Computed values

| Crystal | Symmetry | experiment | Functional | Volume per atom [Å3/atom] |
|---|---|---|---|---|
| alpha-GaPO$_{4}$ | P3$_{1}$21 | volume = 12.74 Å³/atom (293 K, diffraction) | SevenNet-l3i5 (machine-learned potential) | 13.6 |